ordered EuSe0.5Te0.5 (space group P4/mmm) / DFT (PBEsol) / magnetic moment per atom 3.48 μB/atom
ferrite (Fe) / DFT (PBE) / electronic DOS in a window of about ±0.4 eV centered on the Fermi energy 0.935 states/eV per atom / spin polarization near EF 32.21 % / maximum local spin moment 2.166 μB / isotropically averaged Drude plasma energy 6.723 eV / product of resistivity and electron mean free path, averaged over directions 5.398 10⁻¹⁶ Ω m²; vs expt.: ordered moment 2.2 μB (bcc, for Fe, 0 K, neutron diffraction), plasma energy 4.09 eV (Drude fit by eye to infrared optical constants)
Pt3SnPbTeS (space group R3m), 2 + 2 superlattice / MACE-MPA-0 (machine-learned potential) (remark: doubtful: it relaxed to a cell whose proportions differ from the given one's by over 8%) / average volume per atom 22.4 Å3/atom
CaC2-type BaO2 / PBE+D3 / formation energy from the elements -2.07 eV per atom; vs expt.: formation enthalpy -642 kJ/mol (298 K)
PtS2, free-standing 2D crystal, parallel-stacked bilayer, S on top of Pt / HSE06@PBE / calculated band gap 1.98 eV
NaAgO (space group P4/nmm), (1+1) SL / DFT (PBE) (remark: doubtful: it includes the strain energy of another functional's geometry) / formation energy from the elements -0.51 eV per atom
LiCuF2 (space group P63/mmc) / PET-MAD-S 1.6 (machine-learned potential) / formation energy from the elements -2.10 eV per atom
SnSSe, free-standing 2D crystal, bilayer, 180° twist, Se on top of Se / PBEsol+D3(BJ)+SOC / calculated band gap 0.63 eV
ordered Al0.5Ga0.5N (space group P-6m2), (1+1) SL / DFT (PBE) / calculated band gap 1.69 eV
BaSrTi2O6 (space group P4/mmm), 1 + 1 superlattice / revPBE (remark: doubtful) / mh* (harmonic average over directions) 1.138 mₑ
InGa2AlAs2P2 (space group Pm), (3+3) SL / PBEsol+D3(BJ) / mh* (harmonic average over directions) 0.179 mₑ
ZrN (space group P63/mmc) / r2SCAN meta-GGA / calculated band gap 0.00 eV; vs expt.: ZrN (NaCl type, Fm-3m): band gap 0 eV (a metal, no gap)
YFeCuNi3 (space group P-6m2) / DFT (PBEsol) / D_calc 7.901 g/cc / mean nearest-neighbour (NN) spacing 2.469 angstrom / unit cell dimension a 4.907 angstrom / lattice constant c 3.874 angstrom / avg. distance from Cu to its 6 NNs 2.405 angstrom
InGaSeTe, sheet, two layers, turned 180°, Te over Se / DFT-LDA (remark: doubtful) / conduction band minimum below the vacuum level 4.72 eV
Zr3Nb3Hg2 (space group R-3), (2+2) SL / SevenNet-0 (machine-learned potential) / arithmetic mean of the Voigt and Reuss shear moduli 18.57 GPa / modulus of elasticity (Hill average) 52.75 GPa / νH 0.420 / vL (polycrystal) 3.725 km/s / polycrystalline transverse sound velocity 1.384 km/s / ΘD (elastic) 171.1 K
WAlB MAB phase / DFT (PBE) / calculated band gap 0.00 eV